First-principles data

With PBE, we obtain for rhombohedral Pt4BiSb7 (R3) a theoretical VBM–CBM gap of 0.00 eV. With r2SCAN, we obtain for a (11-20)-oriented trigonal Hg2SeTe surface (P3m1) (9.1 Å slab) a theoretical VBM–CBM gap of 0.95 eV. With HSE06@PBE, we obtain for BiSbS3 (P21/m) a theoretical VBM–CBM gap of 0.94 eV. Calculations on rhombohedral In2GaAlSe6 (R3) with PBE+D4+SOC yield a theoretical VBM–CBM gap of 0.00 eV. Calculations on a two-dimensional (2D) nanosheet of orthorhombic CrSBr (Pmmn) (2-layer) with HSE03 yield a theoretical VBM–CBM gap of 1.60 eV. In experiments on CrSBr (Pmmn), the optical gap is 1.32 eV (film, 15 layers, 4 K, micro-photoluminescence). Calculations on double perovskite Cs2AgInBr6 with HSE06 yield a theoretical VBM–CBM gap of 1.17 eV. Measurements on Cs2AgInBr6 (Fm-3m) find an optical gap of 2.36 eV (powder, diffuse reflectance). Calculations on a two-dimensional (2D) nanosheet of rhombohedral BiSbSTe2 (R3m) (1-layer) with HSE06@PBE yield a theoretical VBM–CBM gap of 1.24 eV. With LAK, we obtain for the (110) surface of LiH (Fm-3m) (9.9 Å film) a theoretical VBM–CBM gap of 3.71 eV.